First-principles data

formula & space group & method & volume [Å3/atom] & experiment \\
\hline
zeta-diiron carbide & - & DFT (r2SCAN) & 9 & - \\
Rh2SrO4 & Pmmn & DFT (r2SCAN) & 13 & - \\
wurtzstannite MnCu2GeS4 & - & DFT (r2SCAN) & 19 & - \\
MgRh2Cu & C2/m & DFT (r2SCAN) & 14 & - \\
NdLi3Se3 & R-3 & DFT (r2SCAN) & 23 & - \\
C10H9CuN3O6PV & P-1 & r²SCAN+rVV10 & 10 & - \\
Ba8Pt3Au2 & C2/m & DFT (r2SCAN) & 43 & - \\
ZnNi5Ti4 & P4/mmm & DFT (r2SCAN) & 13 & - \\
GaNiTi & P-6m2 & DFT (r2SCAN) & 14 & GaNiTi (P-62m): volume = 14.08 Å³/atom (diffraction) \\
Ga2InSc2 & P4/mbm & DFT (r2SCAN) & 20 & - \\
Al3Cr2V4C3 & C2/c & DFT (r2SCAN) & 12 & - \\
Ba4PbO5 & I4 & DFT (r2SCAN) & 21 & - \\
La2MgIr3Sb4 & P-4m2 & DFT (r2SCAN) & 23 & - \\
SrFeO3 & C2/m & r²SCAN+U & 14 & - \\
Ca2Mn2Si3O12 & I41/acd & r²SCAN+U & 11 & - \\
Ga2Na2GeSe6 & Fdd2 & r²SCAN+rVV10 & 27 & - \\
Na2IrF6 & P42/mnm & DFT (r2SCAN) & 14 & - \\
Ga16Ni7Hf6 & Fm-3m & DFT (r2SCAN) & 15 & - \\
HfY2Si2 & P4/mbm & DFT (r2SCAN) & 22 & - \\
Na3MgCO7P & P2_1/m & DFT (r2SCAN) & 11 & volume = 11.58 Å³/atom (300 K, diffraction) \\
InTlCs2Cl4 & P2/m & r²SCAN+rVV10 & 36 & - \\
CsMgVBr6 & C2 & r²SCAN+U+rVV10 & 35 & - \\
Na4CuPt3O8 & C2/m & DFT (r2SCAN) & 12 & - \\
AuGaS2 & Pc & DFT (r2SCAN) & 22 & - \\